DFT results

We ran vdW-DF-C09 on Ga3AlN3As [P3m1] and found that its electronic density of states near the Fermi level (within about 0.2 eV) is 0.156 states/eV per atom.

When L12 Ni3Pt [Pm-3m] is calculated with GGA-PBEsol (remark: doubtful), the mean Fermi speed is 2.438 10⁵ m/s.

We ran HSEsol on a free-standing 2D crystal of indium monoiodide (InI) (isotropic in-plane strain of +1.6%) and found that its EA is 2.65 eV.

When ordered Ba0.5Sr0.5HfO3 [P4/mmm, no. 123] (at 3 GPa) is calculated with GGA-PBE, the elastic stiffness coefficient c<sub>33</sub> is 351.9 GPa and the elastic stiffness coefficient c<sub>44</sub> is 87.48 GPa.

When niobium monophosphide (NbP) [P-6m2, no. 187] is calculated with r²SCAN, the volume per atom is 16.0 A^3/atom.

When scandium orthoaluminate perovskite [Pnma, no. 62] is calculated with GGA-PBEsol (remark: doubtful: the differences between the cells may be largely numerical noise or rounding), the m<sub>e</sub>* is 2.84 mₑ.

We ran PBE+D3(BJ) on WSSe [P-6m2, no. 187] (at 1.5 gigapascals) and found that its min. optical phonon freq. at Γ (imag. as negative) is 22.32 cm^-1, its mean clamped-ion dielectric constant is 12.84 and its direction-averaged n(0) is 3.584.

We ran PBE+D4 on CdI2-type MgBr2 [P-3m1] and found that its min. optical phonon freq. at Γ (imag. as negative) is 93.19 cm^-1, its mean clamped-ion dielectric constant is 3.393, its direction-averaged n(0) is 1.842 and its double refraction (n<sub>e</sub> − n<sub>o</sub>) is -0.100.

We ran rev-vdW-DF2 on ordered SnS<sub>0.75</sub>Se<sub>0.25</sub> [Imm2, no. 44] (uniaxially strained by -3% along [100]) and found that its volume per atom is 24.5 A^3/atom.

We ran GGA-PBE on ordered Ta<sub>0.5</sub>Nb<sub>0.5</sub> [Cmmm, no. 65] and found that its electronic density of states near the Fermi level (within about 0.2 eV) is 1.424 states/eV per atom and its mean Fermi speed is 5.282 10⁵ m/s.

When NbW<sub>4</sub>Ge<sub>3</sub>Si<sub>7</sub> [Cm, no. 8] is calculated with r2SCAN+SOC, the electronic density of states near the Fermi level (within about 0.4 eV) is 0.226 states/eV per atom.

We ran GGA-PBE on Si<sub>2</sub>CGe [Cm, no. 8] and found that its ΔE<sub>f</sub> is 0.19 eV atom⁻¹.

When ScCuS<sub>2</sub> [P3m1, no. 156] is calculated with SCAN, the volume per atom is 18.0 A^3/atom. When it is measured, the volume is 18.40 Å³/atom (diffraction).

When Li3NbO4 [Pnma] is calculated with r²SCAN, the density ρ is 3.201 g/cm³, the average distance from each atom to its closest neighbor is 1.885 angstrom, the length of lattice vector a is 11.03 angstrom, the unit cell dimension b is 6.490 angstrom, the unit cell dimension c is 5.151 angstrom and the average Nb-site bond length (4 nearest neighbors) is 1.854 angstrom.

We ran LDA on InAlO<sub>3</sub> [Cm, no. 8] (remark: doubtful) and found that its hole effective mass (harmonic mean over directions) is 2.992 mₑ.

We ran GGA-PBEsol on BST 50/50 (BaSrTi<sub>2</sub>O<sub>6</sub>) [P4/mmm, no. 123] (remark: doubtful) and found that its hole effective mass (harmonic mean over directions) is 1.141 mₑ.

We ran GGA-PBEsol on TiSn<sub>3</sub>Se<sub>8</sub> [R-3m, no. 166] and found that its calculated VBM–CBM gap is 0.00 eV.

We ran GGA-PBEsol on RuCu [P-6m2, no. 187] and found that its ΔE<sub>f</sub> is 0.34 eV atom⁻¹.

When Cs<sub>2</sub>Pt<sub>3</sub>S<sub>2</sub>Se<sub>2</sub> [Fmm2, no. 42] (+3% uniaxial deformation along [100], cell otherwise fixed) is calculated with SevenNet-l3i5 (machine-learned potential), the min. optical phonon freq. at Γ (imag. as negative) is 28.96 cm^-1.

When Sc2GaN3 [P-3m1] is calculated with GGA-PBE, the Hill-averaged shear modulus G<sub>H</sub> is 103.7 GPa, the VRH Young's modulus is 265.2 GPa, the elastic stiffness coefficient c<sub>11</sub> is 392.4 GPa, the elastic stiffness coefficient c<sub>12</sub> is 123.2 GPa and the elastic stiffness coefficient c<sub>13</sub> is 89.54 GPa.

When Pt3Cu [Pmmm] (at 5 GPa) is calculated with GGA-PBE, the longest Cu–X distance (X = first-shell neighbor) is 2.748 angstrom and the volume change is -2.141 %.

We ran GGA-PBE on HgZnSn<sub>2</sub>O<sub>6</sub> [R3, no. 146] ((0001) plane strained biaxially by +2.4%, remaining dimensions unchanged) and found that its ⟨σ<sub>∥</sub>⟩ (tension positive) is 7.455 GPa.

We ran LDA on ordered Rh<sub>3</sub>Ge<sub>0.5</sub>Si<sub>0.5</sub> [P4/mmm, no. 123] and found that its electronic density of states near the Fermi level (within about 0.2 eV) is 1.172 states/eV per atom.

We ran GGA-PBE on carborundum (SiC) [R-3m, no. 166] and found that its volume per atom is 11.1 A^3/atom. Measurements on SiC (R3m) find a volume of 10.33 Å³/atom (diffraction).

When ordered Cs<sub>0.5</sub>Na<sub>1.5</sub>Se<sub>3</sub> [Cm, no. 8] is calculated with HSE06@PBE, the calculated minimum direct band gap is 1.557 eV.

We ran HSE06@PBE on a free-standing 2D crystal of Bi<sub>2</sub>SeTe<sub>2</sub> (uniaxial strain ε<sub>yy</sub> = +2%, y in-plane and ⊥ shortest lattice vector) and found that its calculated minimum direct band gap is 1.668 eV.

We ran PET-OMAD-S (machine-learned potential) on pyrite-type RhSe2 [Pa-3] (remark: doubtful: it includes the strain energy of another functional's geometry) and found that its ΔE<sub>f</sub> is -0.46 eV atom⁻¹.

When cubic perovskite potassium trifluoromanganate is calculated with GGA-PBEsol, the length of lattice vector a is 4.160 angstrom, the density ρ is 3.483 g/cm³ and the average distance from each atom to its closest neighbor is 2.253 angstrom. Measurements on it find a = 4.185 Å (235 K, high-resolution time-of-flight neutron powder diffraction) and a density of 3.409 g/cm³ (perovskite, single crystal, 298 K, X-ray density).

When a free-standing 2D crystal of TiSn<sub>2</sub>S<sub>3</sub>Se<sub>3</sub> (uniaxially strained by -0.5% along a shortest lattice vector) is calculated with GGA-PBEsol, the elastic strain energy is 0.204 meV/atom and the uniaxial membrane stress (negative in compression) is -0.281 N/m.

When BaMg<sub>2</sub>P<sub>2</sub> [P-3m1, no. 164] ((0001) plane strained biaxially by +2.25%) is calculated with GGA-PBEsol, the hole effective mass (harmonic mean over directions) is 0.338 mₑ, the elastic strain energy is 8.404 meV/atom and the ⟨σ<sub>∥</sub>⟩ (tension positive) is 2.388 GPa.

When 211 MAX phase chromium aluminium carbide is calculated with LDA, the electronic density of states near the Fermi level (within about 0.2 eV) is 0.817 states/eV per atom.

We ran optB88-vdW on RuSi<sub>2</sub> [Fm-3m, no. 225] (cell parameters taken from NiSi<sub>2</sub>) and found that its calculated VBM–CBM gap is 0.00 eV.